Calculated properties

- Li₂Pb₂S₃ [C2/m, no. 12]: DFT (PBEsol) (remark: doubtful) average ε∞ 8.752, long-wavelength refractive index n∞ averaged over polarisation directions 2.958
- Co₃Si [Cmcm, no. 63]: DFT (PBEsol) formation energy per atom -0.39 eV atom⁻¹
- ScPtAg [P2₁/m, no. 11]: r2SCAN meta-GGA atomic volume 17.9 A^3/atom
- RuRhCo [I4mm, no. 107]: DFT (PBEsol) B0 282 GPa
- Zr5NbC6 [C2/m], neutral C vacancy (site 2 of 2), 36-atom cell: r2SCAN meta-GGA mean outward displacement of first-shell atoms from the defect site 0.088 Å, greatest distance moved by any host atom 0.150 Å
- ilmenite-type MgGeO₃(10-11) surface, slab thickness = 4.1 Å: SCAN calculated VBM–CBM gap 3.43 eV; vs experiment: bulk MgGeO3 (Pbca): optical gap = 5.68 eV (polycrystal, 295 K, diffuse reflectance)
- MgCd₂HgS₄ [I-42m, no. 121]: r2SCAN meta-GGA lattice parameter a 5.827 Å, lattice constant c 11.69 Å
- YIr₃ [C2/m, no. 12]: DFT (PBEsol) lattice parameter a 9.092 Å, lattice parameter b 5.249 Å, lattice constant c 9.191 Å